First-principles data

MACE-MPA-0 (machine-learned potential) predicts that the strontium aluminum niobium oxide SrAl2NbO6 in P-3m1 (remark: without LO-TO splitting) has a highest zone-center phonon of 921 cm⁻¹.

GGA-PBE gives B1 neodymium monoselenide (remark: without LO-TO splitting) a highest zone-center phonon of 165 cm⁻¹.

LAK predicts that rock salt columbium carbide in Fm-3m (remark: without LO-TO splitting) has a highest zone-center phonon of 492 cm⁻¹. In the lab, it shows a zone-centre TO phonon of 567 cm⁻¹ (zone-centre optical mode, TO and LO not distinguished).

PET-OMat-S (machine-learned potential) gives the yttrium manganese iron oxide Y2MnFeO6 in P-6m2 (remark: not the ground state; without LO-TO splitting) a highest zone-center phonon of 713 cm⁻¹.

SevenNet-0 (machine-learned potential) predicts that Li2Na2OSe in R3m (remark: without LO-TO splitting) has a highest zone-center phonon of 447 cm⁻¹.

SevenNet-0+D3(BJ) (machine-learned potential) gives Hf3S4Se2 in Cm (remark: without LO-TO splitting) a highest zone-center phonon of 323 cm⁻¹.

PET-OMAD-S (machine-learned potential) predicts that the hafnium niobium nitride HfNbN2 in P-6m2 (remark: without LO-TO splitting) has a highest zone-center phonon of 621 cm⁻¹.

WC gives a sheet of ZrNCl (+1.2% biaxial strain in its plane) (remark: without LO-TO splitting) a highest zone-center phonon of 627 cm⁻¹.

SevenNet-l3i5 (machine-learned potential) predicts that AsNbO6Pb2 in Pmm2 (remark: without LO-TO splitting) has a highest zone-center phonon of 766 cm⁻¹.

GGA-PBEsol predicts that MgZnSe2 in P3m1 (+0.8% biaxial strain in the (0001) plane) (remark: without LO-TO splitting) has a highest zone-center phonon of 289 cm⁻¹.

r²SCAN gives spinel cadmium thiochromite (biaxially strained by +1% in the (001) plane) (remark: without LO-TO splitting) a highest zone-center phonon of 383 cm⁻¹. In experiments on unstrained CdCr2S4 (cubic spinel, Fd-3m), the highest zone-centre phonon is 396 cm⁻¹ (single crystal, Raman scattering).

GFN1-xTB (tight binding) gives MoSSe in P-3m1 (biaxially strained by -1.5% in the (0001) plane) (remark: doubtful: it relaxed to a cell whose proportions differ from the given one's by over 8%; without LO-TO splitting) a highest zone-center phonon of 376 cm⁻¹. Experiment gives MoSSe (Janus 2H-type monolayer, P3m1) a highest zone-centre phonon of 441 cm⁻¹ (monolayer, 298 K, Raman).

SevenNet-0 (machine-learned potential) predicts that Mg6S4SeTe in P3m1 (remark: without LO-TO splitting) has a highest zone-center phonon of 358 cm⁻¹.

LDA gives InGaAsSb in P3m1 (remark: without LO-TO splitting) a highest zone-center phonon of 227 cm⁻¹.

PET-OMat-S (machine-learned potential) gives the Mn-Fe-Co compound Mn3Fe8Co in R32 (remark: without LO-TO splitting) a highest zone-center phonon of 301 cm⁻¹.

rigid-ion Morse (force field) gives ordered Ge0.25Si0.75O2 in Immm (biaxially strained by -1.5% in the (010) plane) (remark: without LO-TO splitting) a highest zone-center phonon of 1065 cm⁻¹.